| Crystal | Space group | System | Method | Remark | Result | measured |
|---|---|---|---|---|---|---|
| the gas-phase reaction TiH(NEtMe)3 → Ti(NEtMe)2 + HNEtMe | - | - | CCSD(T)//PBE0-D3(BJ) | not checked against measurements; the saddle lies below the separated products; the products need a change of spin | activation enthalpy at 298 K (one step) 199.8 kJ/mol | - |
| elementary step BF(ads) + H(ads) → HF(ads) + B(ads) on Rh(211) | - | - | harmonic transition-state theory on rev-vdW-DF2 | this method missed its lab check on barriers | log10 of the forward rate constant in s⁻¹ (200 °C, per site at unit coverages) -7.0; log10 of the forward rate constant in s⁻¹ (300 °C, per site at unit coverages) -3.5; log10 of the forward rate constant in s⁻¹ (400 °C, per site at unit coverages) -1.0; log10 of the backward rate constant in s⁻¹ (300 °C, per site at unit coverages) 8.7 | - |
| gaseous SnCl2(OtBu) | - | name: (tert-butoxo)dichlorotin | ωB97M-V without VV10//ωB97X-D3(BJ) | - | dipole moment 3.33 D | - |
| wurtzite gallium mononitride | P63mc | W_{i} defect, charge +3, spin 1/2, about Cs symmetry, nucleus: Ga with 3 N at 1.94 to 1.95 Å, 1 W at 2.40 Å and 5 Ga at 2.48 to 2.56 Å, part of the defect, 2.4 Å from the atom with the most spin | DD-PBE0 on HSE06 geometries | - | quadrupole coupling eQVzz/h of ⁶⁹Ga -40.1 MHz; net spin on the atom (in its Voronoi cell) -0.027 electrons | - |
| gas-phase dissociation SnCl2(OiPr)⁺ → SnCl(OiPr) + Cl⁺ | - | - | ωB97M-V//ωB97X-D3(BJ) | not checked against measurements; the ion is at best metastable | dissociation energy at 0 K 6.72 eV | - |
| WC-type molybdenum monocarbide | - | - | rev-vdW-DF2 | - | volume 10 Å³/atom | - |
| amorphous InGaZnO4 | - | O atom (bonded to 2 In and 1 Ga; 2.43 Å from the defect) at interstitial H (charge -1; as a hydroxyl; nearest metals Ga at 2.5 Å, In at 2.6 Å, Zn at 2.8 Å, Zn at 2.9 Å and In at 3.1 Å) | HSE06 on r2SCAN geometries | such values missed their lab check; a learned potential made the glass; it may ionize in a larger cell; metals trap two of the electrons, and in HSE06 such forms are almost never as stable as charge +1 | quadrupole coupling C_Q of ¹⁷O 3.49 MHz | - |
| IrSi (iridium monosilicide) | Pnma | (102) face, outer planes as cut: Si/Ir/Si/Si at depths of 0.0/0.3/0.4/0.7 Å, axes: 5.6 × 3.3 × 6.3 Å | rev-vdW-DF2 | not checked against measurements | work function 5.0 eV | IrSi (Pnma): work function 5.08 eV (photoemission in UHV) |